First-principles data

K2CrH5 (P4/mmm, tetragonal) by PET-OMat-S (machine-learned potential) -> average volume per atom 16.3 Å³/atom
trigonal Se (P3121) by rVV10 (remark: doubtful: it relaxed to a cell whose proportions differ from the given one's by over 8%) -> average volume per atom 26.8 Å³/atom; vs observed: volume 27.26 Å³/atom (diffraction)
TiTaWRu (P4mm, tetragonal) by vdW-DF2 -> average volume per atom 16.9 Å³/atom
Ba2CuO2F (R-3m, rhombohedral) by DFT-PBEsol -> average volume per atom 21.0 Å³/atom